Computed values

Compound & Space group & System & Method & Remark & Result & expt. \\
\hline
hexagonal Ba1 Cl1 H1 & P6$_{3}$/mmc & with the lattice vectors of SrHCl & PET-OMAD-S (machine-learned potential) & without LO-TO splitting & highest zone-center phonon 1188 cm⁻¹ & - \\
orthorhombic Nb1 O8 Ti2 V1 & Cmm2 & - & PET-OMat-S (machine-learned potential) & - & bulk modulus 177 GPa & - \\
orthorhombic ordered TiSi$_{0.5}$Ge$_{0.5}$ & Pmmm & [001], [010] shear strain component = +3.38% & PET-OMat-S (machine-learned potential) & - & energy relative to the unstrained cell -0.149 meV/atom; shear stress -0.140 GPa & - \\
hexagonal ordered W$_{0.5}$Mo$_{0.5}$S$_{2}$ & P$\bar{6}$m2 & at 0.5 gigapascals & PBE+D3(BJ) & - & lowest optical phonon at the zone centre (negative if imaginary) 35.11 cm⁻¹ & - \\
hexagonal ZnSe & - & - & LDA & - & volume 22 Å³ per atom & volume 22.39 Å³/atom (diffraction) \\
trigonal Br1 Nb1 Sb1 & P3m1 & - & rev-vdW-DF2 & - & volume 25 Å³ per atom & - \\
BaCaAl7Ga & P2 & -2% biaxial strain in the (010) plane & SevenNet-l3i5 (machine-learned potential) & - & volume 22 Å³ per atom & - \\
cubic Ag1 Cd2 Zn1 & Fm$\bar{3}$m & - & PET-OMAD-S (machine-learned potential) & - & volume 18 Å³ per atom & - \\